Simulation summary

Within optB86b-vdW, LaYScBiO$_{6}$ (#6) is found to have a calculated direct gap E$_{g}$,dir of 2.082 eV. Within HSE06@PBE, InGaO$_{3}$ (#148) (ε$_{biax}$ = -1% in the (0001) plane) is found to have a calculated direct gap E$_{g}$,dir of 3.240 eV. Experiment gives unstrained InGaO3 (β-Ga2O3 type, C2/m) a band gap of 3.3 eV (approximate). Within PBE0@PBE, a 2D sheet of NbOBrI (+1.5% equibiaxial in-plane strain) is found to have a calculated direct gap E$_{g}$,dir of 2.704 eV. Within DFT (LDA), rutile tin dioxide (ε$_{biax}$ = +2% in the (110) plane) is found to have a calculated direct gap E$_{g}$,dir of 0.558 eV. Experiment gives SnO2 (P42/mnm) a band gap of 3.6 eV (n-type). ordered In$_{0.5}$Ga$_{0.5}$N (#156) was studied in PW91, where its calculated direct gap E$_{g}$,dir equals 0.361 eV. In experiments on In0.5Ga0.5N (alloy, wurtzite, P63mc), the band gap is 1.75 eV (film, 295 K, optical absorption). Within DFT-PBEsol, TiSi7C8 (P3m1) is found to have a calculated direct gap E$_{g}$,dir of 1.469 eV. Within LAK, PbHgSe2 (R-3m) (at 3 GPa) (remark: doubtful: the gap is so narrow that the bands may be crossed or inverted) is found to have a calculated direct gap E$_{g}$,dir of 1.106 eV. CdSb (cadmium antimonide) (#61) was studied in r²SCAN+rVV10, where its calculated direct gap E$_{g}$,dir equals 0.582 eV. Within HSE06@PBE, CO$_{2}$ (carbon dioxide) (#46) is found to have a calculated direct gap E$_{g}$,dir of 9.609 eV. Within DFT-HSE06, wurtzite InN (P63mc) is found to have a calculated direct gap E$_{g}$,dir of 0.686 eV. In experiments on InN (P63mc), the band gap is 0.7 eV (300 K, direct). Ge$_{4}$SSe$_{2}$Te (#6) (+1% biaxial strain parallel to (001), zero out-of-plane strain) was studied in rev-vdW-DF2, where its calculated direct gap E$_{g}$,dir equals 0.696 eV. Within DFT-HSE06, In$_{2}$GaP$_{3}$ (#119) is found to have a calculated direct gap E$_{g}$,dir of 1.484 eV. Within DFT-HSE06, Mg$_{2}$Pt$_{3}$O$_{8}$ (#186) is found to have a calculated direct gap E$_{g}$,dir of 2.951 eV. RuSe2 (Pnnm) (-1.6% uniaxial strain along [010]) was studied in DFT (LDA), where its calculated direct gap E$_{g}$,dir equals 1.140 eV. Within DFT-PBE, HfSnTe4 (I-4) (+2.4% biaxial strain in the (001) plane) is found to have a calculated direct gap E$_{g}$,dir of 0.634 eV. Within GW (G₀W₀@PBE), HfSnO$_{4}$ (#166) is found to have a calculated direct gap E$_{g}$,dir of 3.933 eV. wurtzite boron arsenide was studied in DFT (LDA), where its calculated direct gap E$_{g}$,dir equals 2.055 eV. In experiments on BAs (F-43m), the smallest direct gap is 4.12 eV (298 K, ellipsometry). Ba$_{2}$HfPbO$_{6}$ (#123) (ε$_{biax}$ = +2% in the (001) plane) was studied in DFT-PBE, where its calculated direct gap E$_{g}$,dir equals 0.472 eV. Within DFT-PBE, ordered Hf$_{0.5}$Zr$_{0.5}$O$_{2}$ (#88) ([001] axis strained uniaxially by +0.5%) is found to have a calculated direct gap E$_{g}$,dir of 4.368 eV. Within WC, SrTi2PbO6 (P4/mmm) (at 2 GPa) is found to have a calculated direct gap E$_{g}$,dir of 2.037 eV. Within r²SCAN+rVV10, a 2D sheet of Pb$_{3}$Ge$_{5}$S$_{3}$Se$_{5}$ (same cell size and shape as Sn$_{3}$Ge$_{5}$S$_{3}$Se$_{5}$) is found to have a calculated direct gap E$_{g}$,dir of 1.171 eV. Within HSE06@PBE, ordered Al$_{1.5}$Ga$_{0.5}$O$_{3}$ (#8) (ε$_{biax}$ = +4.5% in the (010) plane) is found to have a calculated direct gap E$_{g}$,dir of 5.061 eV. In experiments on Al1.5Ga0.5O3 (alloy, R-3c), the band gap is 7.88 eV (film, XPS energy-loss onset). Within DFT-HSE06, a 2D sheet of ScGe$_{2}$SbS$_{5}$ (uniaxial Δa/a$_{0}$ = -2%, with a the shortest lattice vector) is found to have a calculated direct gap E$_{g}$,dir of 1.211 eV. Within GW (G₀W₀@PBE), Ga3AlAs4 (P3m1) is found to have a calculated direct gap E$_{g}$,dir of 1.397 eV. When Ga0.75Al0.25As (alloy, F-43m) is measured, the band gap is 1.81 eV (film, 300 K, direct, reflectivity). Mg$_{2}$CdZnO$_{4}$ (#123) (-1.5% biaxial strain parallel to (100), zero out-of-plane strain) was studied in HSE06@PBE, where its calculated direct gap E$_{g}$,dir equals 3.800 eV. BN (P-6m2) was studied in rVV10, where its calculated direct gap E$_{g}$,dir equals 4.459 eV. In experiments on BN (hexagonal (layered), P63/mmc), the smallest direct gap is 6.42 eV (film, 300 K, photocurrent excitation spectroscopy). Within optB88-vdW, AgI (silver iodide) (#63) (same cell size and shape as InI) is found to have a calculated direct gap E$_{g}$,dir of 1.202 eV. Experiment gives unstrained AgI (wurtzite, P63mc) a band gap of 2.8 eV (300 K). Within DFT-PBE, Cd$_{2}$ZnS$_{3}$ (#156) (same cell size and shape as Cd$_{2}$ZnSe$_{3}$) is found to have a calculated direct gap E$_{g}$,dir of 0.827 eV. A 2D sheet of MoS$_{2}$ (molybdenum disulfide) (+1.6% equibiaxial in-plane strain) was studied in DFT-PBE, where its calculated direct gap E$_{g}$,dir equals 1.537 eV. Within vdW-DF-C09, In$_{3}$AlP$_{2}$As$_{2}$ (#8) (+2% biaxial strain parallel to (001), zero out-of-plane strain) is found to have a calculated direct gap E$_{g}$,dir of 0.426 eV. Within DFT-HSE06, Pb$_{2}$SiN$_{2}$Cl$_{2}$ (#12) is found to have a calculated direct gap E$_{g}$,dir of 3.512 eV. wurtzite aluminum antimonide (ε$_{biax}$ = -2% in the (10-10) plane) was studied in HSE06@PBE, where its calculated direct gap E$_{g}$,dir equals 1.303 eV. When unstrained AlSb (F-43m) is measured, the smallest direct gap is 2.22 eV (300 K, optical).